First-principles data

ZrWTe$_4$ [Pc] / r2SCAN meta-GGA / volume: 28.2 Å³ per atom
HgZnSTe [R3m], at p = 6 GPa / revPBE+D3(BJ) / volume: 24.3 Å³ per atom
Ag / r2SCAN meta-GGA / volume: 17.3 Å³ per atom; vs experimental value: volume = 17.06 Å³/atom (diffraction)
ZnCuRh$_4$O$_8$ [F$\bar{4}$3m], -2.4% (111) biaxial strain / PBE+U / volume: 11.0 Å³ per atom